First-principles data

Hf3S5Se in Cm was studied in r²SCAN+D3(BJ), where its cell volume per atom equals 22.7 Å³/atom.
TlGeTe3 in P21/m (at 1.5 GPa) was studied in r2SCAN (remark: doubtful: the cells may differ in a second way, such as a distortion that only some of them made, so their differences needn't come from the stated change), where its cell volume per atom equals 29.8 Å³/atom.
Within PET-MAD-S 1.6 (machine-learned potential), SrCa3Po4 in Pm-3m (+0.5% biaxial strain in the (110) plane) is found to have a cell volume per atom of 36.1 Å³/atom.
Within r2SCAN, Sc4S2SeTe3 in Imm2 is found to have a cell volume per atom of 24.5 Å³/atom.
Within HSE06, CuIn5 in P4/mmm (-3% biaxial strain in the (100) plane) is found to have a cell volume per atom of 23.1 Å³/atom.
Within HSE06, Co5Al4Sn in P4/mmm (remark: doubtful: the cells may be in different spin or electronic states, so their differences needn't come from the stated change) is found to have a cell volume per atom of 11.8 Å³/atom.
CsCl-type AgCd was studied in SCAN, where its cell volume per atom equals 18.5 Å³/atom. Measurements on AgCd (Pm-3m) find a volume of 18.46 Å³/atom (diffraction).
bismuth(III) fluoride (BiF3) in Cmcm was studied in r²SCAN+D3(BJ), where its cell volume per atom equals 13.4 Å³/atom. When BiF3 (Fm-3m) is measured, the volume is 12.10 Å³/atom (295 K, diffraction).
LaYAl2O6 in Imm2 (at 3 GPa) was studied in PBEsol, where its cell volume per atom equals 10.3 Å³/atom.
Within PET-OMat-S (machine-learned potential), zinc telluride (ZnTe) in P63mc (+2% biaxial strain in the (0001) plane) is found to have a cell volume per atom of 30.4 Å³/atom. Experimentally, unstrained ZnTe (F-43m) has a volume of 28.22 Å³/atom (diffraction).
Within PET-MAD-S 1.6 (machine-learned potential), Ta2Nb5 in I4/mmm (+2% biaxial strain in the (001) plane) is found to have a cell volume per atom of 18.4 Å³/atom.
TiRu6Al in Pmm2 was studied in PBEsol, where its cell volume per atom equals 13.6 Å³/atom.
V8Ta in I4/mmm was studied in r2SCAN, where its cell volume per atom equals 13.9 Å³/atom.
KLiZnS2 in I-4m2 was studied in PBEsol, where its cell volume per atom equals 20.0 Å³/atom.
Li3Sn in Fm-3m was studied in LDA, where its cell volume per atom equals 16.5 Å³/atom.
Within r2SCAN, HgMg4Se2Te3 in R3m (-0.8% uniaxial strain along [11-20]) is found to have a cell volume per atom of 31.0 Å³/atom.
tetragonal SrSnO3 in I4/mcm (-3.6% uniaxial strain along [110]) was studied in MACE-MPA-0 (machine-learned potential), where its cell volume per atom equals 13.5 Å³/atom. As measured, unstrained SrSnO3 (Pnma) has a volume of 13.13 Å³/atom (diffraction).
Within PBEsol, Co2HfGe2 in I4/mmm is found to have a cell volume per atom of 14.0 Å³/atom.
Within r²SCAN+rVV10, SnSi4O9 in C2 is found to have a cell volume per atom of 11.0 Å³/atom.
Within PET-OMAD-S (machine-learned potential), V2ZrTiSi4 in Pm is found to have a cell volume per atom of 14.4 Å³/atom.
Within PET-OMat-S+D3(BJ) (machine-learned potential), C8H26Al2N4 in P-1 (+2% biaxial strain in the (001) plane) is found to have a cell volume per atom of 8.5 Å³/atom.
SrSn2Se3 in Immm (+2.4% uniaxial strain along [010]) was studied in PET-OMAD-S (machine-learned potential), where its cell volume per atom equals 28.3 Å³/atom.
Within PET-OMat-S (machine-learned potential), gallium sesquiselenide (Ga2Se3) in P61 is found to have a cell volume per atom of 26.4 Å³/atom. Experiment gives Ga2Se3 (Cc) a volume of 24.56 Å³/atom (diffraction).
Within PET-OMat-S (machine-learned potential), MgPtNiIn in F-43m (at 8 GPa) is found to have a cell volume per atom of 15.2 Å³/atom.